Computed values

Crystal  Space group  Case  Functional  Remark  Result  experiment
Ni2La2O7  Fd-3m, cubic  -  DFT-HSE06  -  Poisson's ratio (Hill average) 0.290; longitudinal speed of sound in a polycrystal 6.875 km/s; transverse speed of sound in a polycrystal 3.738 km/s; elastic Debye temperature 543.4 K  -
double perovskite Ba2MoNiO6  Fm-3m  -  DFT-PBEsol  not the ground state  Poisson's ratio (Hill average) 0.285; longitudinal speed of sound in a polycrystal 6.001 km/s; transverse speed of sound in a polycrystal 3.292 km/s; elastic Debye temperature 468.4 K  -
AgIr7  Fm-3m, cubic  -  DFT-HSE06  -  Poisson's ratio (Hill average) 0.285; longitudinal speed of sound in a polycrystal 5.209 km/s; transverse speed of sound in a polycrystal 2.855 km/s; elastic Debye temperature 390.4 K  -
half-Heusler ZrNiSn  F-43m  -  BLYP  -  Poisson's ratio (Hill average) 0.260; longitudinal speed of sound in a polycrystal 5.190 km/s; transverse speed of sound in a polycrystal 2.957 km/s; elastic Debye temperature 359.3 K  Poisson's ratio 0.262 (half-Heusler, polycrystal, PECS sintered), Debye temperature 398 K (from elastic constants, speeds of sound)
NiTa3  Pm-3n, cubic  lattice fixed to that of Ta3Ru  DFT-r2SCAN  -  Poisson's ratio (Hill average) 0.283; longitudinal speed of sound in a polycrystal 4.545 km/s; transverse speed of sound in a polycrystal 2.501 km/s; elastic Debye temperature 322.9 K  -
RuKO3  Pm-3m, cubic  -  DFT-r2SCAN  -  Poisson's ratio (Hill average) 0.264; longitudinal speed of sound in a polycrystal 7.899 km/s; transverse speed of sound in a polycrystal 4.470 km/s; elastic Debye temperature 654.1 K  -
FeNaCs2F6  Fm-3m, cubic  -  DFT-r2SCAN  -  Poisson's ratio (Hill average) 0.284; longitudinal speed of sound in a polycrystal 3.934 km/s; transverse speed of sound in a polycrystal 2.160 km/s; elastic Debye temperature 281.3 K  -
W2Zr5  R-3m, rhombohedral  -  PET-MAD-S 1.6 (machine-learned potential)  -  Poisson's ratio (Hill average) 0.402; longitudinal speed of sound in a polycrystal 3.696 km/s; transverse speed of sound in a polycrystal 1.498 km/s; elastic Debye temperature 183.7 K  -
CuAg7  Fm-3m, cubic  -  SG4  -  Poisson's ratio (Hill average) 0.342; longitudinal speed of sound in a polycrystal 4.098 km/s; transverse speed of sound in a polycrystal 2.009 km/s; elastic Debye temperature 266.2 K  -
Fe2TiGe  Fm-3m, cubic  lattice fixed to that of HfFe2Ge  DFT (LDA)  doubtful  Poisson's ratio (Hill average) 0.239; longitudinal speed of sound in a polycrystal 6.133 km/s; transverse speed of sound in a polycrystal 3.591 km/s; elastic Debye temperature 509.8 K  -
pyrochlore lead pyrotantalate  Fd-3m, cubic  -  DFT-r2SCAN  -  Poisson's ratio (Hill average) 0.275; longitudinal speed of sound in a polycrystal 5.565 km/s; transverse speed of sound in a polycrystal 3.101 km/s; elastic Debye temperature 426.0 K  -
CuYF6  R-3, rhombohedral  -  DFT-PBEsol  doubtful: two programs disagree under PBEsol  Poisson's ratio (Hill average) 0.062  -
InFeRuV  F-43m, cubic  -  DFT-r2SCAN  -  Poisson's ratio (Hill average) 0.312; longitudinal speed of sound in a polycrystal 5.995 km/s; transverse speed of sound in a polycrystal 3.137 km/s; elastic Debye temperature 433.8 K  -
CdI2-type zirconium diselenide  -  pressurized to 0.5 GPa  r2SCAN+D3(BJ)  doubtful  Poisson's ratio (Hill average) 0.223  -
Cu4AgSc  F-43m, cubic  -  DFT-PBEsol  -  Poisson's ratio (Hill average) 0.339; longitudinal speed of sound in a polycrystal 4.954 km/s; transverse speed of sound in a polycrystal 2.446 km/s; elastic Debye temperature 342.4 K  -
rock-salt niobium nitride  -  -  DFT-HSE06  -  Poisson's ratio (Hill average) 0.316; longitudinal speed of sound in a polycrystal 7.987 km/s; transverse speed of sound in a polycrystal 4.141 km/s; elastic Debye temperature 630.1 K  Poisson's ratio 0.26 (sound velocity), Debye temperature 363 K (calorimetric, heat capacity); NbN (hexagonal epsilon-NbN, P63/mmc): longitudinal speed of sound 8.77 km/s (ceramic, 300 K, ultrasonic interferometry), transverse speed of sound 4.91 km/s (ceramic, 300 K, ultrasonic interferometry)
Ir5Ti  F-43m, cubic  lattice fixed to that of TiCo5  DFT-r2SCAN  -  Poisson's ratio (Hill average) 0.358; longitudinal speed of sound in a polycrystal 7.323 km/s; transverse speed of sound in a polycrystal 3.442 km/s; elastic Debye temperature 506.5 K  -
RhGa2  Fm-3m  on the lattice of RhSn2  DFT-r2SCAN  doubtful  Poisson's ratio (Hill average) 0.157  -
AlGeS3  P-31m, trigonal  lattice fixed to that of InGeS3  r2SCAN+D3(BJ)  -  Poisson's ratio (Hill average) 0.190  -
carbon diselenide  C2/c, monoclinic  -  r2SCAN+D3(BJ)  doubtful  Poisson's ratio (Hill average) 0.275  -
CuNi3O  Pm-3m, cubic  -  DFT-PBEsol  -  Poisson's ratio (Hill average) 0.377; longitudinal speed of sound in a polycrystal 5.764 km/s; transverse speed of sound in a polycrystal 2.563 km/s; elastic Debye temperature 395.6 K  -
Kr  Fm-3m  at 4 GPa  DFT (LDA)  -  Poisson's ratio (Hill average) 0.322  -
SnCoMnTi  F-43m, cubic  -  DFT-HSE06  -  Poisson's ratio (Hill average) 0.229; longitudinal speed of sound in a polycrystal 6.626 km/s; transverse speed of sound in a polycrystal 3.930 km/s; elastic Debye temperature 544.2 K  -
BaCa3O4  Pm-3m  -  DFT-PBEsol  -  Poisson's ratio (Hill average) 0.251; longitudinal speed of sound in a polycrystal 6.518 km/s; transverse speed of sound in a polycrystal 3.757 km/s; elastic Debye temperature 494.0 K  -